First-principles data

r2SCAN-L predicts that CdI6Pb2 in P-31m has a computed minimum direct band gap of 2.867 eV.
r2SCAN50 gives B3 magnesium telluride ([001]–[110] shear strain: +4.5%) a computed minimum direct band gap of 5.352 eV. As measured, unstrained MgTe (F-43m) has a band gap of 3.5 eV (quoted in the Experimental column of Table 1).
HSE predicts that LiSe in Cmce has a computed minimum direct band gap of 1.871 eV.
HSE gives La5O9Y in P3m1 a computed minimum direct band gap of 5.366 eV.
HSE predicts that Al3NPAs in Imm2 (-1% uniaxial strain along [010]) has a computed minimum direct band gap of 1.126 eV.
MVS gives Al2Ga2P3Sb in Amm2 a computed minimum direct band gap of 1.072 eV.
HSE predicts that ordered In0.75Al0.25P in R3m has a computed minimum direct band gap of 1.849 eV. When In0.75Al0.25P (alloy, P63mc) is measured, the band gap is 2.05 eV (nanostructure, 300 K, cathodoluminescence).
GGA-PBEsol predicts that gallium orthovanadate (GaVO4) in F-43m has a computed minimum direct band gap of 3.817 eV.
HISS predicts that B2CaGeO6 in R-3 has a computed minimum direct band gap of 8.048 eV.
vdW-DF2 gives Na2CdSnCl6 in R3 a computed minimum direct band gap of 2.966 eV.
revM11 gives BiIZn in Cmcm (remark: doubtful) a computed minimum direct band gap of 4.998 eV.
revPBE0 predicts that 15R-zinc monosulfide has a computed minimum direct band gap of 4.235 eV. In the lab, ZnS (sphalerite, F-43m) shows a band gap of 3.6 eV (at Γ).
r2SCAN+rVV10 gives ILaNa2O6 in R-3 (under biaxial strain of +1% in the (11-20) plane) a computed minimum direct band gap of 3.560 eV.
HSE predicts that AcCsSeTe in R3m (under uniaxial strain of -1.6% in the [0001] direction) has a computed minimum direct band gap of 3.069 eV, an energy relative to the unstrained structure of 1.182 meV/atom and an axial stress under uniaxial loading (tensile positive) of -0.553 GPa.
r2SCAN+SOC predicts that Br6InNa2Sc in R3 has a computed minimum direct band gap of 2.618 eV.
SCAN+rVV10 gives SrO2 in C2/c (at 5 GPa) (remark: doubtful) a computed minimum direct band gap of 3.431 eV.